First-principles data

Within DFT (PBEsol), ordered Sc0.5Al0.5N (P-4m2) is found to have an elastic constant C33 of 226.5 GPa, an elastic constant C44 of 70.26 GPa, a Poisson's ratio (Hill average) of 0.346, a longitudinal speed of sound in a polycrystal of 8.547 km/s, a transverse speed of sound in a polycrystal of 4.147 km/s and an elastic Debye temperature of 601.4 K.
As1 Mo2 N1 (P-6m2) was studied in DFT (PBEsol), where its elastic Debye temperature equals 550.6 K.
Experimentally, KBr (Fm-3m) has a shear modulus of 8 GPa (polycrystal, 97% dense), a Young's modulus of 26.9 GPa (cubic, single crystal), a C11 of 34.68 GPa (cubic, single crystal, 298 K), a C12 of 5.6 GPa (single crystal, extrapolated to 0 K) and a C44 of 5.08 GPa (B1, single crystal, 298 K, adiabatic). rock-salt KBr (Fm-3m) was studied in DFT (PBEsol), where its shear modulus (Hill average) equals 8.15 GPa, its Young's modulus (Hill average) equals 20.81 GPa, its elastic constant C11 equals 36.92 GPa, its elastic constant C12 equals 4.79 GPa, its elastic constant C44 equals 4.99 GPa and its highest zone-centre vibration of the computed cell equals 122.0 cm⁻¹.
Within DFT (r2SCAN), ordered Ge0.75Si0.25 (P-4m2) (-3% biaxial strain in the (001) plane) is found to have a lattice constant a of 3.849 Å, a lattice constant c of 5.719 Å, a density of 4.821 g/cm³, a mean distance to the nearest neighbour of 2.388 Å, a shortest distance from Ge to its first shell of neighbours of 2.378 Å and a longest distance from Ge to its first shell of neighbours of 2.417 Å.
Within DFT (PBEsol), Al5 Pt1 (P4/mmm) is found to have a bulk modulus of 106 GPa.
Experiment gives unstrained Al1 N1 (wurtzite, P63mc) a band gap of 6.2 eV (298 K). Al1 N1 (+4.5% biaxial strain in the (0001) plane) was studied in HSE06@PBE, where its computed band gap equals 4.6 eV.
Within DFT (PBEsol), γ-TiAl (P4/mmm) (at 2 GPa) is found to have a density of states within about 0.2 eV of the Fermi level of 0.897 states/eV per atom, a mean Fermi velocity of 3.711 10⁵ m/s, a Drude plasma energy (mean over directions) of 4.973 eV, a Drude plasma energy (in the basal plane) of 5.146 eV, a Drude plasma energy (along c) of 4.606 eV and a resistivity times mean free path, ρλ (mean over directions) of 8.538 10⁻¹⁶ Ω m².
Within PET-OMat-S (machine-learned potential), GaAlPSb (Pmm2) (-1.2% uniaxial strain along [010]) is found to have an energy relative to the unstrained cell of 1.205 meV/atom and a uniaxial stress, positive in tension of -1.234 GPa.
TaNbIr6 (Fm-3m) was studied in SCAN, where its density of states within about 0.4 eV of the Fermi level equals 0.347 states/eV per atom.
When BaFI (P4/nmm) is measured, a = 4.654 Å. When BaFI (P4/nmm) is measured, the density is 5.45 g/cm³ (Eu-doped). Within DFT (PBEsol), matlockite-type BaFI (P4/nmm) is found to have a lattice constant a of 4.613 Å, a lattice constant c of 7.897 Å, a density of 5.598 g/cm³ and a mean distance to the nearest neighbour of 2.969 Å.
wolframite-type ScTaO4 was studied in HSEsol, where its computed band gap equals 5.7 eV.
Within DFT (PBEsol), N2 Sr2 Zn1 (I4/mmm) (at 5 GPa) is found to have a computed band gap of 0.7 eV.